ScHfZr6 in P-6m2 by PET-OMat-S (machine-learned potential) (remark: without LO-TO splitting) → top zone-centre optical mode 199 cm-1
Zr-Ti-Mo-Zn compound ZrTi2MoZn2 in No. 65 by HSE12s → N(E) within ~0.2 eV of EF 0.720 states/eV per atom
SnPtS4 in P2/m by DFT (LDA) (remark: doubtful: it relaxed to a cell whose proportions differ from the given one's by over 8%) → CBM effective mass 0.47 m_e
Co2Fe5Pd3 in P2/m by DFT (r2SCAN) → magnetic moment per atom 2.03 μB per atom
Li3LuAs2 in P-3m1 by DFT (r2SCAN) → enthalpy of formation -1.12 eV/atom
Fe-Al compound Fe5Al3 in No. 229, (001) plane strained biaxially by +2% by DFT (LDA) → N(E) within ~0.2 eV of EF 0.963 states/eV per atom, degree of spin polarisation around EF -39.84 %, maximum spin magnetic moment on a single atom 2.092 μB, magnetocrystalline anisotropy energy (MAE, easy axis positive) 0.015 meV/atom, MAE per unit volume (positive for easy-axis anisotropy) 0.223 MJ/m³, orbital moment of the most magnetic element 0.031 μB
C14H8Hg2I4S6 in P-1, +1.5% biaxial strain in the (001) plane by r2SCANh → calculated minimum direct band gap 2.739 eV
indium gallium zinc oxide (InGaZnO4) in No. 160, applied [11-20]–[1-100] shear of +3% by DFT-PBEsol → CBM effective mass 0.19 m_e [experiment: unstrained InGaZnO4 (R-3m): electron mass 0.2 m_e (Seebeck coefficient against carrier density)]
Ag-Co compound Ag8Co in No. 139 by DFT (r2SCAN) (remark: not the ground state) → isotropic aggregate VS 1.798 km s⁻¹, elastic Debye temperature θD 235.5 K
In6NPAs4 in No. 6 by DFT-PBEsol → calculated band gap 0.00 eV
Mn-Fe-Pt-Ni compound MnFePt3Ni3 in No. 12 by DFT-PBEsol → N(E) within ~0.2 eV of EF 0.744 states/eV per atom, degree of spin polarisation around EF -28.01 %, Voigt–Reuss–Hill shear modulus 108.4 GPa, VRH Young's modulus 281.0 GPa, maximum spin magnetic moment on a single atom 3.418 μB, Poisson's ratio (Hill) 0.296
SrBaSe2O8 in No. 164 by SevenNet-0 (machine-learned potential) → Voigt–Reuss–Hill shear modulus 14.19 GPa, VRH Young's modulus 38.35 GPa, elastic stiffness c11 65.65 GPa, elastic stiffness c12 36.03 GPa, elastic stiffness c13 29.82 GPa, elastic stiffness c33 64.44 GPa
Fe2Pt3Ni2 in R3m by MACE-MPA-0 (machine-learned potential) → enthalpy of formation -0.05 eV/atom
Cu-Zn-In compound Cu5Zn4In in No. 123 by DFT (LDA) (remark: doubtful: it includes the strain energy of another functional's geometry) → enthalpy of formation -0.09 eV/atom
manganese platinum nickel nitride (MnPtNi2N) in No. 123, parallel spin alignment by DFT (r2SCAN) → N(E) within ~0.4 eV of EF 0.650 states/eV per atom, degree of spin polarisation around EF -29.36 %, maximum spin magnetic moment on a single atom 3.661 μB
AlCa3NSb2 in No. 71 by DFT-PBEsol → enthalpy of formation -0.93 eV/atom